Computed values

W2Si3O12 (Pbcn) by r²SCAN => mean atomic volume 14 A^3/atom
TlPbTa3TeO10F2 (P2_12_12_1, No. 19) by r²SCAN => mean atomic volume 16 A^3/atom
SnAsTe3 (P21/m) by r²SCAN => mean atomic volume 32 A^3/atom
HfTi5N6 (C2/m, No. 12) by r²SCAN => mean atomic volume 10 A^3/atom
LuSc3Ir4 (Im-3m, No. 229) by r²SCAN => mean atomic volume 17 A^3/atom
TaSe3 (P21/m) by optB86b-vdW => mean atomic volume 22 A^3/atom
ZnS (P42/mnm) by HSEsol => mean atomic volume 20 A^3/atom [observed: ZnS (8-layer polytype, P63mc): volume 19.71 Å³/atom (diffraction)]
TiTaNb2C2N2 (R-3m, No. 166) by r²SCAN => mean atomic volume 11 A^3/atom